Calculated properties

Compound	Space group	Case	Theory	Result	experimental value
potassium sodium chloride (KNa₄Cl₅)	R3̄m, rhombohedral	-	r2SCAN+rVV10	formation energy -2.17 eV per atom	-
(111)-oriented antiperovskite CFe₃Sn surface	-	-	r2SCAN	γ_surf 1.61 J m⁻²	-
gadolinium zinc germanide (GdZnGe)	P6₃/mmc, hexagonal	-	r2SCAN	volume 20.6 Å^3/atom	-
scandium zirconium tungsten oxide (Sc₂ZrWO₈)	I4̄, tetragonal	-	r2SCAN	mass per unit volume 6.17 g/cm³; decomposition energy (negative if stable) 59 meV/atom; E_coh per atom 6.99 eV per atom	-
gamma2-Al₈Mn₅	-	-	r2SCAN	formation energy -0.18 eV per atom	formation enthalpy = -40.8 kcal/mol (298 K)
C15 Fe₂Y	Fd3̄m, cubic	-	r2SCAN	largest atom-resolved magnetic moment 2.58 μ_B; saturation magnetisation μ_0M_s 0.86 T; magnitude of the spin polarization at the Fermi level 75 %; E(lowest non-FM order) − E(FM) 81 meV per magnetic atom	ordered moment = 1.77 μB (MgCu2 type, for Fe), net moment = 0.967 μB/atom (at 4.2 K)
rock-salt RbF	Fm-3m	no spin	r2SCAN	bulk elastic modulus 30 GPa	RbF (NaCl structure, Fm-3m): bulk modulus = 26.2 GPa (298 K, adiabatic)
dithorium trisulfide	Pnma, orthorhombic	-	r2SCAN	formation energy -2.23 eV per atom	formation enthalpy = -1082.7 kJ/mol (298 K)